Computed values

trigonal Ga1 O3 Sn1 in P$\bar{3}$1m, No. 162 by r2SCAN → shear modulus 41 GPa, Young's modulus 109 GPa
monoclinic Cl8 In2 Mn3 in C2/m, No. 12 by r2SCAN+U+rVV10 → density 3.17 g/cm³, energy above competing phases 38 meV/atom
spinel HgAl$_2$S$_4$ by HSE06 → calculated band gap 2.37 eV
monoclinic Hg1 Se3 Zn2 in Cc, No. 9 by HSE06 → calculated least direct gap 1.44 eV
monoclinic Nb4 O32 Pt1 Sr23 in Cm, No. 8 by r2SCAN → shear modulus 51 GPa, Young's modulus 128 GPa
orthorhombic Ge2 Li1 N3 in Cmc2$_1$, No. 36 by r2SCAN → calculated least direct gap 3.48 eV; vs expt.: band gap = 4.16 eV
Zn2PN3 in Cmc21 by a calculation of effective masses (r2SCAN on HSE06's structure, without spin-orbit coupling) → distance from the electrons' edge to the other spin's 0.00 eV, electrons' distance to the next band at their edge 1.98 eV, holes' least distance to the next band, among the states near their edge 0.03 eV, hole mass in the lightest direction 0.67 mₑ, hole mass in the heaviest direction 1.85 mₑ, distance from the holes' edge to the other spin's 0.00 eV
monoclinic As23 Ir8 N1 in Pm, No. 6, NM calculation by r2SCAN → volume 18.9 Å³/atom
cubic Mo1 Nb1 in Fd$\bar{3}$m, No. 227, (211) surface by r2SCAN → work function 3.86 eV
trigonal O9 Sr3 Ta2 Zn1 in P$\bar{3}$m1, No. 164 by r2SCAN, harmonic → lowest optical phonon at Γ (negative if imaginary) by r2SCAN -70 cm⁻¹, highest phonon at Γ without the LO shift by r2SCAN 875 cm⁻¹, lowest phonon among the waves that double the cell (negative if imaginary) by r2SCAN -142 cm⁻¹, most imaginary phonon (negative, or 0 if there is none) by r2SCAN -142 cm⁻¹, top of the phonon spectrum by r2SCAN 885 cm⁻¹
rhombohedral As2 O8 Pb1 Sr2 in R$\bar{3}$m, No. 166, (10$\bar{1}$1) surface by r2SCAN → surface energy 0.56 J/m2
monoclinic Nb1 O4 Sm1 in C2/c, No. 15 by TASK (remark: 4f levels left out) → calculated excess of the least direct gap over the band gap in TASK 0.14 eV
cubic K1 O6 Sr1 Tb1 W1 in F$\bar{4}$3m, No. 216 by r2SCAN (remark: 4f moments left out) → net moment 0.00 μB/atom
Zr2ZnN in Cmcm by r2SCAN → elongation of the equilibrium shape 1.05, flatness of the equilibrium shape 1.08, share of the equilibrium shape on its main form of face 33.3 %, mean surface energy of the equilibrium shape 1.77 J/m², formation energy of a 5 nm particle -0.926 eV per atom, sphericity of the equilibrium shape 0.92
tetragonal Ga2 Ge1 S1 in I$\bar{4}$2d, No. 122 by r2SCAN, without spin-orbit coupling, at 300 K → density-of-states mass of the electrons 0.09 mₑ, density-of-states mass of the holes 1.76 mₑ
cubic Hg2 N1 Ti4 in Fd$\bar{3}$m, No. 227, (110) surface by PBEsol → surface energy 1.55 J/m2